Cd4 Ge1 Se6 [Cc] by DD-r2SCANH with spin-orbit coupling → energy by which the lowest direct gap exceeds the band gap with the DD-r2SCANH functional 0.00 eV
hexagonal WC [P-6m2], (10-10) surface by RPBE → O adsorption energy (RPBE) -1.351 eV
Cd3 O5 Si1 [P4/nmm] by DFT (r2SCAN) → energy of the self-trapped hole level above the valence band maximum 1.26 eV, self-trapping energy for holes 0.40 eV, energy level above the VBM of a hole self-trapped on O 1.26 eV
BaCaMg2P2F2 [P4/nmm], (103) surface by DFT (r2SCAN) → specific surface energy 0.6 J m-2
Li4GaF7 [F-43m] by G0W0 with the Bethe-Salpeter equation (from r2SCAN) → calculated optical energy gap from BSE on top of G0W0 9.57 eV, lowest direct exciton energy (G0W0+BSE) 9.57 eV, calculated Eb of the optical-gap exciton 2.27 eV
As1 Bi1 Cd1 Sn1 [R3m] by r2SCAN+rVV10 → calculated band gap Eg 0.0 eV
SmRh [Pm-3m] by DFT (r2SCAN) (remark: 4f moments left out) → net magnetization 0.0 μ_B/atom
Ho1 K2 O8 P1 W1 [Ibca] by DFT (r2SCAN) → mean atomic volume 16 Å³ per atom [experimental value: volume 15.83 Å³/atom (293 K, diffraction)]
Fe4 Mn8 Y1 [Cm], (100) facet by DFT (r2SCAN) → specific surface energy 1.9 J m-2
Ge1 Ho3 Si4 [P-62c], neutral Si vacancy by DFT (r2SCAN) (remark: 4f moments left out) → net magnetic moment of the vacancy supercell relative to the pristine supercell 0.00 μB
B2 K1 Nb1 O6 [Pmn21] by derived from HSE06+D3, and from the study of self-trapping (r2SCAN, with the carrier's self-interaction removed), with any spin-orbit correction → calculated conduction band minimum relative to the small hole polaron level, with any spin-orbit correction to Eg 2.37 eV
CuMg2GaS4 [I-4], elements: metals by DFT (r2SCAN) → E_form of the lowest-energy stoichiometric antisite pair 0.30 eV